First-principles data

| formula | space group | system | functional | remark | result | experiment |
|---|---|---|---|---|---|---|
| HfPtZn2 | #225 | - | PBEsol | - | volume 15 Å³ per atom | - |
| Ba3In4O9 | #148 | lattice fixed to that of Ba3Sc4O9 | r2SCAN | - | nearest-neighbor distance averaged over all atoms 2.214 Å; ⟨d⟩ from the In site to its 6 NNs 2.144 Å | - |
| NiSiO3 | R-3 | on the lattice of NiGeO3 | HSE06 | - | largest local spin magnetic moment μ_spin 1.762 μB | - |
| Ca2Ag3Au | R-3m | - | PBEsol | - | lowest ω_opt(Γ) (< 0 if imaginary) 59.23 cm-1 | - |
| CsKPbF6 | P312 | - | SevenNet-l3i5 (machine-learned potential) | - | volume 25 Å³ per atom | - |
| tantalum | #229 | - | SCAN | - | electronic density of states near the Fermi level (within about 0.4 eV) 1.289 states/eV per atom | - |
| orthorhombic zinc silicon nitride | - | +3.6% shear, axes [001] and [100] | PET-OMAD-S (machine-learned potential) | - | strain energy 3.638 meV/atom; shear stress 3.192 GPa | - |
| SnPbSi2O8 | #65 | - | PBEsol | doubtful | total (electronic + ionic) dielectric constant 16 | - |
| ZrAgGa | C2/m | - | r2SCAN | - | λe-ph 0.408; electronic MFP λe (T = 300 K) 4.880 nm | - |
| Mo2GaC MAX phase | #194 | +2% (0001) biaxial strain | MACE-MPA-0 (machine-learned potential) | - | strain energy 7.744 meV/atom; average in-plane stress (σxx + σyy)/2 (tensile > 0) 4.505 GPa | - |
| BaMgBiH | P3m1 | - | MACE-MPA-0 (machine-learned potential) | - | E_f -0.7 eV atom⁻¹ | - |
| lead telluride | #194 | uniaxial strain ε = -0.8% along [11-20] | LDA | doubtful: the smearing may have much effect on the result | lowest ω_opt(Γ) (< 0 if imaginary) 44.85 cm-1 | - |
| InGa5N5As | #156 | - | PET-OMat-S+D3(BJ) (machine-learned potential) | - | lowest ω_opt(Γ) (< 0 if imaginary) 44.81 cm-1 | - |
| wurtzite AlSb | P63mc | -1.5% biaxial strain in the (0001) plane | PET-MAD-S 1.6 (machine-learned potential) | - | volume 29 Å³ per atom | unstrained AlSb (F-43m): volume 28.86 Å³/atom (diffraction) |
| delafossite copper gallium oxide | - | +0.5% (10-10) biaxial strain | HSE06 | without LO-TO splitting | ω_max(Γ) 720 cm-1 | unstrained CuGaO2 (rhombohedral delafossite, R-3m): highest zone-centre phonon 729 cm⁻¹ (Raman spectroscopy) |
| BaCaLaNbO6 | Cm | - | SG4 | doubtful | harmonic average of the effective mass of holes over crystal directions 1.611 m_e | - |
| W2GaC | P63/mmc | at 6 GPa | optB88-vdW | - | electronic density of states near the Fermi level (within about 0.2 eV) 0.538 states/eV per atom | - |
| K2Sn2Se5S | #1 | - | HSE06 | - | calculated Eg (direct) 2.158 eV | - |
| Mg2LaYPd2Si4 | #21 | - | WC | doubtful: it includes the strain energy of another functional's geometry | alloy formation enthalpy from the I-4m2 parent compounds MgLaPdSi2 and MgYPdSi2 8.418 meV/atom | - |
| PoAlGaSe4 | #82 | - | PET-MAD-S 1.6 (machine-learned potential) | - | Voigt–Reuss–Hill shear modulus 19.59 GPa; Young's modulus E in the Hill approximation 45.43 GPa; C11 46.11 GPa; C12 -3.15 GPa; C13 13.26 GPa; C33 76.70 GPa | - |
| B3N2P | I-4m2 | +0.75% biaxial strain in the (110) plane | LDA (VWN) | - | calculated VBM–CBM gap 1.2 eV | - |
| TaNi2Al | Fm-3m | +1% biaxial strain in the (001) plane | r2SCAN+rVV10 | - | volume 13 Å³ per atom | - |
| zircon lutetium orthovanadate | - | ε_biax = +2.4% in the (001) plane, all other strains zero | r2SCAN | - | calculated VBM–CBM gap 3.3 eV | unstrained LuVO4 (I41/amd): band gap 3.87 eV (luminescence excitation spectra) |
| Mg2Cd2ZnS5 | #44 | - | PBEsol | - | total (electronic + ionic) dielectric constant 8 | - |
| ZrPtSe3Te | P3m1 | - | rVV10 | - | incompressibility 39 GPa | - |
| Mo3Se3S2Te | #1 | - | r2SCAN+rVV10 | - | harmonic average of the effective mass of holes over crystal directions 0.516 m_e | - |
| CdScAsS | #160 | - | PET-MAD-S 1.6 (machine-learned potential) | - | C44 12.51 GPa; Poisson's ratio (Voigt–Reuss–Hill average) 0.396; aggregate compressional wave velocity VP 4.253 km/s; shear sound speed (polycrystalline) 1.767 km/s; ΘD (elastic) 198.7 K | - |
| NaMgBi | #216 | - | r2SCAN | - | ρ_calc 4.828 g/cm3; nearest-neighbor distance averaged over all atoms 3.059 Å; unit-cell parameter a 7.064 Å; ⟨d⟩ from the Bi site to its 8 NNs 3.059 Å | - |
| CdSnTe2 | #166 | - | PBEsol | - | electronic density of states near the Fermi level (within about 0.2 eV) 0.182 states/eV per atom | - |
| WC-type ruthenium monoboride | - | - | LAK | - | calculated VBM–CBM gap 0.0 eV | - |
| MgHgZn2S4 | R3m | -1.2% biaxial strain in the (0001) plane | r2SCAN+D4 | - | volume 21 Å³ per atom | - |
| CuAu-I-type MnPd | - | - | r2SCAN | - | volume 15 Å³ per atom | volume 14.84 Å³/atom (diffraction) |